{"compound": "SnGe3", "space_group": "Pmm2", "system": "(110) surface, 10.6 Å film, hydrogen-capped", "method": "PBEsol", "ionization energy [eV]": 4.51}
{"compound": "tetragonal Sr₂Pd₃CuZn₄", "space_group": "P4̄m2, tetragonal", "system": "Au substituting for Zn (site 3 of 3), 12.5% Au-doped", "method": "HSE06", "density of states within about 0.4 eV of the Fermi level [states/eV per atom]": 0.313}
{"compound": "tetragonal CaIn₂Ga₂", "space_group": "I4/mmm, tetragonal", "system": "neutral In vacancy, periodic cell with 25 atoms", "method": "r2SCAN", "mean outward shift of the defect site's first shell of neighbours [Å]": -0.145, "largest shift of a host atom [Å]": 0.183}
{"compound": "orthorhombic Hg₃STe₂(0 1 0) surface", "space_group": "Cmc2₁, orthorhombic", "system": "11.5-Å-thick slab", "method": "r2SCAN", "ionization energy [eV]": 5.32}
{"compound": "zinc-blende ZnS", "space_group": "F4̄3m, cubic", "system": "Si substituting for S, site fraction 1/16", "method": "LDA", "net spin moment of the cell [μB]": 2, "largest spin moment on one atom [μB]": 0.808}
{"compound": "triclinic Hf₄TaSSe₉", "space_group": "P1, triclinic", "system": "neutral Se vacancy (site 5 of 9), periodic cell with 30 atoms", "method": "r2SCAN+D3(BJ)", "density of states within about 0.4 eV of the Fermi level [states/eV per atom]": 0.213}
{"compound": "orthorhombic Co₄Ni(0 0 1) surface", "space_group": "Immm, orthorhombic", "system": "18.3-Å-thick slab", "method": "GAM", "work function [eV]": 4.14}
{"compound": "monoclinic Cu₂HfSe₂Te(1 1 0) surface", "space_group": "C2/m, monoclinic", "system": "3.8-Å-thick slab", "method": "r2SCAN", "calculated band gap [eV]": 1.17}
{"compound": "Ta2WMo", "space_group": "F-43m", "system": "Ag substituting for Mo, 1 in 8", "method": "HSE06", "remark": "doubtful", "substitution energy [eV]": 2.37}
{"compound": "tetragonal SrTeO₄", "space_group": "I4₁/a, tetragonal", "system": "neutral Sr vacancy, periodic cell with 24 atoms", "method": "r2SCAN", "mean outward shift of the defect site's first shell of neighbours [Å]": 0.239, "largest shift of a host atom [Å]": 0.682}
{"compound": "hexagonal GaP", "system": "Co substituting for Ga, site fraction 1/18", "method": "SevenNet-0 (machine-learned potential)", "substitution energy [eV]": 0.97}
{"compound": "monoclinic KFeCl₃", "space_group": "C2/m, monoclinic", "method": "SevenNet-0 (machine-learned potential)", "volume [Å³/atom]": 28.7, "experimental value": "KFeCl3 (Pnma): volume 23.70 Å³/atom (diffraction)"}